Calculations on HfNb$_3$Si$_3$Ge (space group Pm, monoclinic) (-0.5% uniaxial deformation along [010]) with WC yield a calculated band gap of 0.00 eV.
With r2SCAN+rVV10, we obtain for Cd$_2$STe (space group Cm, monoclinic) a calculated band gap of 0.81 eV.
Calculations on Na3Au (space group Fm-3m) with r²SCAN yield a calculated band gap of 0.00 eV.
Calculations on KGdIr$_2$Se$_6$ (space group P4/mmm, tetragonal) ((001) biaxial strain, ε = +1.2%) with GGA-PBE yield a calculated band gap of 0.00 eV.
Calculations on GaAlN$_2$ (space group P3m1, trigonal) ((0001) biaxial strain, ε = +1%) with HSE06@PBE yield a calculated band gap of 3.81 eV.
Calculations on PtO$_8$ICl (space group R3, rhombohedral) with rVV10 yield a calculated band gap of 0.39 eV.
Calculations on Ti$_2$Mo$_2$CN (space group I$\bar{4}$m2, tetragonal) (under biaxial strain of +2.4% in the (100) plane, other dimensions fixed) with GGA-PBE yield a calculated band gap of 0.00 eV.
Calculations on MgZnSi2N4 (space group P21) (-4.5% uniaxial strain along [001], other dimensions held) with HSE06@PBE yield a calculated band gap of 5.43 eV.
With r²SCAN, we obtain for NbWC (space group P4/nmm, tetragonal) a calculated band gap of 0.00 eV.
Calculations on HfLu (space group P$\bar{6}$m2, hexagonal) with MS2 yield a calculated band gap of 0.00 eV.
Calculations on calcite-type InBO$_3$ ((0001) biaxial strain, ε = -1%) with HSE06@PBE yield a calculated band gap of 4.73 eV. When unstrained InBO3 (R-3c) is measured, the band gap is 5.4 eV (powder).
With rSCAN, we obtain for MnFePd$_3$Ni$_3$ (space group P4mm, tetragonal) a calculated band gap of 0.00 eV.
Calculations on Y2Mn2O7 (space group Fd-3m) (spins ferromagnetic) with HSE yield a calculated band gap of 2.68 eV.
Calculations on AlN (in the unit cell of GaN) with HSE yield a calculated band gap of 4.85 eV. In the lab, unstrained AlN (2H, P63mc) shows a band gap of 6.2 eV (300 K).
With HSE06@PBE, we obtain for In3GaO6 (space group R3) a calculated band gap of 2.68 eV.
Calculations on AlBP$_2$ (space group Pm, monoclinic) (-0.5% uniaxial deformation along [001]) with PBE0@PBE yield a calculated band gap of 2.06 eV.
Calculations on Zn$_3$Al$_2$Ge$_3$N$_8$ (space group Pm, monoclinic) (-0.8% uniaxial deformation along [100]) with GGA-PBEsol yield a calculated band gap of 0.00 eV.
With GLLB-SC, we obtain for In$_4$AlGa$_3$P$_6$As$_2$ (space group Pm, monoclinic) ((001) biaxial strain, ε = -2.4%) a calculated band gap of 0.70 eV.
Calculations on GaAl2N3 (space group Cm) (+3.6% biaxial strain in the (001) plane, other dimensions held) with r²SCAN yield a calculated band gap of 3.09 eV. Experimentally, GaAl2N3 (alloy, P63mc) has a band gap of 4.87 eV (film, optical transmittance and reflectance).
Calculations on InF$_3$ (space group Pm$\bar{3}$m, cubic) with TASK yield a calculated band gap of 6.45 eV. In experiments on InF3 (R-3c), the band gap is 8.2 eV.
Calculations on LaNiSi (space group I4$_1$md, tetragonal) ((001) biaxial strain, ε = -2%) with r2SCAN+rVV10 yield a calculated band gap of 0.00 eV. As measured, unstrained LaNiSi (I41md) has a band gap of 0 eV (a metal, no gap).
With PBE+D3, we obtain for tetragonal SnO ((001) biaxial strain, ε = -0.75%) (remark: doubtful: the gap is so narrow that the bands may be crossed or inverted) a calculated band gap of 0.11 eV. Experiment gives unstrained SnO (P4/nmm) a band gap of 0.7 eV (indirect, approximate).
Calculations on NaLaHf2O6 (space group P4/mmm) with GGA-PBEsol yield a calculated band gap of 3.50 eV.
With PBE+D3(BJ), we obtain for ZnSe (space group P4/nmm, tetragonal) a calculated band gap of 1.55 eV. Measurements on ZnSe (F-43m) find a band gap of 2.7 eV (bulk).
With DFT-LDA, we obtain for Sr2ZrSnO6 (space group P4/mmm) (at 6 GPa) a calculated band gap of 2.42 eV.
Calculations on antiperovskite ZnCo$_3$C (ferromagnetic configuration) with GGA-PBEsol yield a calculated band gap of 0.00 eV.
Calculations on LaIn2N3 (space group P-3m1) with PBE0@PBE yield a calculated band gap of 1.67 eV.
With DFT-LDA, we obtain for CaCdCl$_4$ (space group C2/m, monoclinic) a calculated band gap of 3.48 eV.
Calculations on Sr$_2$TiRuO$_6$ (space group P4/mbm, tetragonal) ((001) biaxial strain, ε = +2%) with GGA-PBEsol yield a calculated band gap of 0.00 eV.
Calculations on In$_2$O$_3$ (space group R$\bar{3}$c, rhombohedral) (at a pressure of 15 GPa) with HSE06@PBE yield a calculated band gap of 3.20 eV. Measurements on In2O3 (corundum (α), R-3c) at ambient pressure find an optical gap of 3.7 eV.
With r²SCAN, we obtain for ReMoS$_2$Te$_2$ (space group P3m1, trigonal) ((0001) biaxial strain, ε = +2%) a calculated band gap of 0.00 eV.
Calculations on AuHgSn$_8$ (space group C222, orthorhombic) with AM05 yield a calculated band gap of 0.00 eV.